First-principles data

Q: What does PBE+D3(BJ) give for tetragonal Sn₃C₂Ge (#119) (-2% uniaxial deformation along [110])?
A: The volume is 19.7 Å³ per atom.

Q: What does SevenNet-l3i5 (machine-learned potential) give for tetragonal Ba₂ZrMnO₆ (#123) (remark: not the ground state)?
A: The volume is 14.0 Å³ per atom.

Q: What does MACE-MPA-0 (machine-learned potential) give for InGaSe2 (I222)?
A: The volume is 26.7 Å³ per atom.

Task: estimate the revTPSS result for rock-salt lead telluride (#225) (+1.5% uniaxial deformation along [001]).
Answer: volume 34.6 Å³ per atom
Measurements on unstrained PbTe (Fm-3m) find a volume of 33.90 Å³/atom (diffraction).

Task: estimate the PBEsol result for tetragonal TlGaBi₂ (#123) ((001) in-plane biaxial strain of +2%).
Answer: volume 28.0 Å³ per atom

Task: estimate the PBEsol result for In2GaAlO6 (Cm) (+1% biaxial strain in the (001) plane).
Answer: calculated band gap 1.38 eV

Q: What does SevenNet-0+D3(BJ) (machine-learned potential) give for trigonal Sn₅S₃Se₇ (#156) ((0001) in-plane biaxial strain of -3%)?
A: The volume is 23.5 Å³ per atom.

Task: estimate the PBE+D3(BJ) result for trigonal hafnium disulfide (HfS₂) (#164) (in the unit cell of PtS₂).
Answer: lowest optical phonon at the zone centre (negative if imaginary) 221.3 cm⁻¹

Q: What does LDA+SOC give for rhombohedral LiAuTaBr₆ (#146)?
A: The density of states within about 0.2 eV of the Fermi level is 0.626 states/eV per atom.

Q: What does PBE give for tetragonal ZrTi₃O₈ (#115) ((110)-plane biaxial strain: -3.6%, cell clamped out of plane) (remark: doubtful)?
A: The hole mass (harmonic mean over directions) is 1.988 m_e.

Q: What does LDA give for Ni4AuCuSn2 (R-3m) (-0.75% uniaxial strain along [11-20])?
A: The lattice constant c is 20.77 Å, the density is 11.55 g/cm³, the mean distance to the nearest neighbour is 2.509 Å, the shortest distance from Au to its first shell of neighbours is 2.610 Å, the longest distance from Au to its first shell of neighbours is 3.027 Å and the mean transverse strain is 0.367 %.

Q: What does PBEsol give for cubic titanium orthosilicate (TiSiO₄) (#216) (in the unit cell of ZrSiO₄)?
A: The calculated band gap is 3.43 eV.

Q: What does PBE give for Al4AsP3 (P-43m)?
A: The energy of formation is -0.59 eV per atom.

Task: estimate the PET-MAD-S 1.6 (machine-learned potential) result for hexagonal NbSiC₂ (#186).
Answer: bulk modulus 196 GPa

Task: estimate the PBEsol result for orthorhombic Ca₃Mn₂O₇ (#63) ((001) in-plane biaxial strain of -3.6%).
Answer: volume 10.5 Å³ per atom
In experiments on unstrained Ca3Mn2O7 (Cmcm), the volume is 11.21 Å³/atom (diffraction).

Task: estimate the r²SCAN result for monoclinic TaNbN₂ (#12).
Answer: density of states within about 0.2 eV of the Fermi level 0.299 states/eV per atom

Task: estimate the PET-OMat-S (machine-learned potential) result for orthorhombic PbHgSeTe (#25).
Answer: lowest optical phonon at the zone centre (negative if imaginary) 20.64 cm⁻¹

Q: What does PBEsol give for rhombohedral LaNi₃ (#166) ((0001) in-plane biaxial strain of +1%) (remark: doubtful)?
A: The density of states within about 0.4 eV of the Fermi level is 0.831 states/eV per atom.

Task: estimate the PBEsol result for orthorhombic MgCdHg₃Te₅ (#44).
Answer: lattice constant a 4.612 Å, lattice constant b 4.612 Å, lattice constant c 32.17 Å, density 6.682 g/cm³ and mean distance to the nearest neighbour 2.806 Å

Q: What does PBEsol give for Ti3VO6 (Pm) (-2% uniaxial strain along [010])?
A: The longest distance from O to its first shell of neighbours is 2.146 Å and the mean transverse strain is 0.564 %.

Q: What does PBEsol give for orthorhombic FeCr₃C₄ (#47)?
A: The net moment is 0.64 μB per atom.

Task: estimate the PBE result for FeCo7 (P4/mmm) (+2.25% shear strain between [110] and [001]).
Answer: mean distance to the nearest neighbour 2.454 Å, shortest distance from Co to its first shell of neighbours 2.441 Å and longest distance from Co to its first shell of neighbours 2.596 Å

Q: What does PBE+D3(BJ) give for monoclinic ZrTiSe₂Te₂ (#10) ((001) in-plane biaxial strain of -2.4%)?
A: The density of states within about 0.2 eV of the Fermi level is 0.305 states/eV per atom, the energy relative to the unstrained cell is 8.757 meV/atom and the mean in-plane stress, positive in tension is -2.186 GPa.

Task: estimate the PBE result for hexagonal tin (Sn) (#194).
Answer: volume 36.4 Å³ per atom
Measurements on Sn (I41/amd) find a volume of 27.06 Å³/atom (298 K, diffraction).